Pd33Se4 (space group R3) by r²SCAN+rVV10 => density 11.42 g/cm³, energy above competing phases 63 meV/atom, cohesive energy 4.29 eV/atom, states at Fermi level 1.17 per eV per atom
titanium tantalum nitride TiTa₄N₅ (space group P6₃/mmc), (101̄2) facet by r2SCAN => work function 4.84 eV
magnesium manganese oxide Mg₉MnO₁₀ (space group Cmmm) by r²SCAN+U => volume 9.5 Å³/atom
Sc-Fe-Co compound Sc₃Fe₅Co (space group P3̄m1) by r2SCAN => energy of formation -0.23 eV/atom
ordered GeTe₀.₅Se₀.₅(101̄1) surface (space group P6₃mc) by r²SCAN+rVV10 => surface energy 0.43 J/m2
Zr-Pd-Sn compound Zr₅Pd₆Sn₉ (space group P222₁), (100) facet, slab: large by RPBE => adsorption energy of CO by RPBE -0.02 eV
Na₈Al₆HSi₆O₂₆F (space group P1) by r2SCAN => bulk modulus 54 GPa
Ba₃Nb₂O₇(O₂) (space group P1) by r2SCAN => density 5.43 g/cm³, cohesive energy 6.09 eV/atom
lutetium molybdenum oxide Lu₂Mo₃O₁₂ (space group P4̄2₁m) by r2SCAN => shear modulus 37 GPa, Young's modulus 94 GPa
scandium nitride Sc₃₂N₃₁ (space group Pm3̄m), nonmagnetic calculation by r2SCAN => density 4.27 g/cm³, cohesive energy 6.56 eV/atom, states at Fermi level 0.06 per eV per atom
Cs4Na2Gd2H3F9 (space group Pm-3m) by r²SCAN+U, at the ground state's structure => estimated depth of Ce³⁺'s 5d level below the conduction band 1.11 eV
W-Ir-Tl compound WIr₈Tl (space group Cmcm) by r2SCAN => density 19.99 g/cm³, energy above competing phases 69 meV/atom, cohesive energy 6.79 eV/atom, states at Fermi level 0.69 per eV per atom
Ag8Au2Te5Br30 (space group P-1) by r2SCAN => volume 32.1 Å³/atom
Sr4H2O3 (space group R-3m) by G0W0 from r²SCAN (with r²SCAN's spin-orbit coupling added) => calculated least direct gap by G0W0 with spin-orbit coupling 5.11 eV, calculated excess of the least direct gap over the band gap by G0W0 with spin-orbit coupling 0.94 eV
Sr2Pt (space group Fm-3m) by r²SCAN+rVV10 => net moment 0.00 μB/atom
NaCaMnV2(PO4)3 (space group C2/c) by r²SCAN+U => calculated band gap 2.25 eV
gallium sulfide Ga₂S₃ (space group Imm2) by r2SCAN => energy of formation -0.81 eV/atom; vs expt.: Ga2S3 (Cc): formation enthalpy = -516 kJ/mol (298 K, thermochemical tables)
ordered Ba₀.₅Sr₁.₅Ge (space group P2₁/m) by r2SCAN => density 4.30 g/cm³, energy above competing phases 2 meV/atom, cohesive energy 3.18 eV/atom
TcB₃O₈ (space group P2₁) by r²SCAN+rVV10 => shear modulus 13 GPa, Young's modulus 32 GPa
Tl2TiO5 (space group C2/m) by r2SCAN => hole self-trapping energy 0.38 eV, depth of the self-trapped hole's level 1.02 eV
CsCu6P2 (space group P4/mmm) by r2SCAN => bulk modulus 51 GPa
palladium selenide Pd₂₉Se₄ (space group P4mm) by r²SCAN+rVV10 (remark: the magnetic order is undecided) => net moment 0.22 μB/atom
iridium tin germanide IrSn₂Ge (space group P2₁/c) by r2SCAN => volume 21.0 Å³/atom
calcium nickel boride CaNi₄B₄ (space group P4₂/n) by r2SCAN => net moment 0.00 μB/atom
copper manganese sulfide CuMnS₂ (space group I4̄2d) by r2SCAN => largest atomic moment 3.89 μB, magnetisation 0.62 T, size of the spin polarisation at Fermi level 100 %, lead of parallel spins over the best other order 74 meV per magnetic atom
osmium titanium silicide Os₂TiSi (space group Fm3̄m) by r²SCAN+rVV10 => shear modulus 160 GPa, Young's modulus 410 GPa
thallium niobium oxide TlNb₃O₈ (space group Immm), (010) facet, against: water by HSE06, as a correction to r²SCAN => ionisation energy by HSE06 6.40 eV, electron affinity by HSE06 3.09 eV
half-Heusler TiPdGe by r2SCAN => volume 17.3 Å³/atom; vs expt.: TiPdGe (P-62m): volume = 15.52 Å³/atom (293 K, diffraction)
iron beryllium silicide FeBeSi (space group I4mm), (001) facet, nonmagnetic calculation by r2SCAN (remark: may be polar) => surface energy 2.54 J/m2
Sr₄Bi₂ScAlO₁₂ (space group P1̄) by HSE06 => calculated band gap 3.09 eV
La2BiInN2 (space group P63mc) by HSE06 => net moment 0.00 μB/atom
titanium palladium silicide TiPdSi (space group Pnma), (001) facet by r2SCAN => surface energy 2.24 J/m2